{"formula": "Ga2Te5", "sg": "#87", "xc": "PET-OMAD-S (machine-learned potential)", "shear modulus (Hill average) [GPa]": 22.65, "Young's modulus (Hill average) [GPa]": 50.87, "elastic constant C11 [GPa]": 52.63, "elastic constant C12 [GPa]": 6.31, "elastic constant C13 [GPa]": 5.27, "elastic constant C33 [GPa]": 64.22}
{"formula": "Cs2HgSe", "sg": "#225", "xc": "r²SCAN", "remark": "without LO-TO splitting", "top optical phonon [cm-1]": 77}
{"formula": "HfFeGa5", "sg": "#123", "case": "uniaxial [100] strain of -3.6%", "xc": "HSE06", "lowest optical phonon at the zone centre (negative if imaginary) [cm⁻¹]": 97.97}
{"formula": "Ga4P2AsSb", "sg": "#82", "xc": "PBEsol", "energy of formation [eV/atom]": -0.3}
{"formula": "LaPdGaZn", "sg": "#160", "xc": "PBEsol", "resistivity times mean free path, ρλ (mean over directions) [10⁻¹⁶ Ω m²]": 12.03, "resistivity times mean free path, ρλ (in the basal plane) [10⁻¹⁶ Ω m²]": 10.13, "resistivity times mean free path, ρλ (along c) [10⁻¹⁶ Ω m²]": 19.25, "Poisson's ratio (Hill average)": 0.353, "longitudinal speed of sound in a polycrystal [km/s]": 3.961, "transverse speed of sound in a polycrystal [km/s]": 1.887}
{"formula": "ilmenite LiNbO3", "xc": "HSE06", "calculated smallest direct gap [eV]": 5.618, "energy relative to the P4mm structure [meV/atom]": -36.39, "expt.": "LiNbO3 (R3c): smallest direct gap = 3.8 eV (single crystal, optical absorption)"}
{"formula": "MgSc2Pd3", "sg": "#123", "xc": "HSE06", "energy of formation [eV/atom]": -1.0}
{"formula": "Y3AsTe2", "sg": "P-3m1", "case": "+1.5% biaxial strain in the (0001) plane, other dimensions held", "xc": "TM", "density of states within about 0.2 eV of the Fermi level [states/eV per atom]": 0.462, "energy relative to the unstrained cell [meV/atom]": 5.701, "mean in-plane stress, positive in tension [GPa]": 2.204}
{"formula": "LiCuH", "sg": "#123", "xc": "PET-OMat-S (machine-learned potential)", "remark": "doubtful: it relaxed to a cell whose proportions differ from the given one's by over 8%", "volume [Å³/atom]": 9}
{"formula": "VRhGe", "sg": "F-43m", "xc": "LAK", "calculated smallest direct gap [eV]": 1.373}
{"formula": "YScIn2N4", "sg": "#12", "case": "(001)-plane biaxial strain: +2.4%", "xc": "r²SCAN", "longest distance from In to its first shell of neighbours [Å]": 2.464, "strain normal to the (001) plane [%]": -1.893}
{"formula": "BaBO3", "sg": "#1", "xc": "MACE-MPA-0 (machine-learned potential)", "volume [Å³/atom]": 17}
{"formula": "Hf2WSSe5", "sg": "#156", "xc": "r2SCAN+rVV10", "energy of formation [eV/atom]": -1.1}
{"formula": "Co2Zn2Ge", "sg": "#164", "case": "uniaxial [11-20] strain of -2.4%", "xc": "r²SCAN", "lowest optical phonon at the zone centre (negative if imaginary) [cm⁻¹]": 116.5}
{"formula": "Lu4Ir2AgAuC2", "sg": "#139", "xc": "r²SCAN", "lattice constant a [Å]": 6.857, "lattice constant c [Å]": 7.673, "density [g/cm³]": 13.01, "mean distance to the nearest neighbour [Å]": 2.355, "shortest distance from Ag to its first shell of neighbours [Å]": 3.091, "longest distance from Ag to its first shell of neighbours [Å]": 3.428}
{"formula": "In2S2Te", "sg": "#109", "xc": "PET-MAD-S 1.6 (machine-learned potential)", "shear modulus (Hill average) [GPa]": 12.16, "Young's modulus (Hill average) [GPa]": 30.04, "elastic constant C11 [GPa]": 39.03, "elastic constant C12 [GPa]": 9.73, "elastic constant C13 [GPa]": 10.26, "elastic constant C33 [GPa]": 32.51}
{"formula": "SiO2", "sg": "#122", "xc": "GAM", "highest zone-centre vibration of the computed cell [cm⁻¹]": 1114}
{"formula": "FeB", "sg": "#187", "xc": "r²SCAN", "remark": "without LO-TO splitting", "top optical phonon [cm-1]": 635}
{"formula": "In5As2Sb3", "sg": "Imm2", "case": "-4.5% biaxial strain in the (001) plane", "xc": "r²SCAN", "longest distance from In to its first shell of neighbours [Å]": 2.804, "strain normal to the (001) plane [%]": 4.703}
{"formula": "LiFeF6", "sg": "R-3", "case": "+5.4% shear strain between [0001] and [11-20]", "xc": "HSE06", "lowest optical phonon at the zone centre (negative if imaginary) [cm⁻¹]": 67.12}
{"formula": "davemaoite (CaSiO3)", "sg": "#221", "xc": "rigid-ion Morse (force field)", "volume [Å³/atom]": 10, "expt.": "CaSiO3 (P-1): volume = 13.26 Å³/atom (diffraction)"}
{"formula": "SrMg3Cu2", "sg": "#191", "case": "fixed SrMg3Ag2 cell", "xc": "HSE12", "density of states within about 0.2 eV of the Fermi level [states/eV per atom]": 0.415}
{"formula": "Sc2CdO4", "sg": "#160", "case": "fixed Sc2ZnO4 cell", "xc": "HSE06", "calculated band gap [eV]": 4.0}
{"formula": "CaPdAu6", "sg": "#139", "xc": "SCAN", "remark": "doubtful: it includes the strain energy of another functional's geometry", "energy of formation [eV/atom]": -0.3}
{"formula": "Zr3V3Au2", "sg": "#155", "xc": "SCAN+rVV10", "remark": "doubtful: it includes the strain energy of another functional's geometry", "energy of mixing from V3Au and Zr3Au in the Pm-3n structure [meV/atom]": 68.47}
{"formula": "Ba2GaSbO6", "sg": "Fm-3m", "xc": "PBEsol", "bulk modulus [GPa]": 153}
{"formula": "Y3ScCu4Si4", "sg": "#12", "xc": "r²SCAN", "density [g/cm³]": 5.228, "mean distance to the nearest neighbour [Å]": 2.554, "lattice constant a [Å]": 16.47, "lattice constant b [Å]": 4.092, "lattice constant c [Å]": 7.077, "β of the conventional cell [°]": 115.4}
{"formula": "BaSrBi2S5", "sg": "Cm", "xc": "r²SCAN", "mean electronic relative permittivity": 8.310, "long-wavelength refractive index (mean over directions)": 2.883}
{"formula": "Ag2CuIn", "sg": "F-43m", "xc": "LAK", "remark": "doubtful: it includes the strain energy of another functional's geometry", "energy of formation [eV/atom]": 0.1}
{"formula": "Sr2Zn2Al", "sg": "#71", "xc": "MS2", "remark": "doubtful: it includes the strain energy of another functional's geometry", "energy of formation [eV/atom]": -0.2}
{"formula": "Lu5Co4Cu", "sg": "P4/mmm", "xc": "HSE06", "remark": "doubtful", "energy of formation [eV/atom]": -0.4}
{"formula": "Ba2As", "sg": "#139", "case": "+3% equibiaxial strain in (100), other strain components zero", "xc": "LDA", "density of states within about 0.2 eV of the Fermi level [states/eV per atom]": 0.668}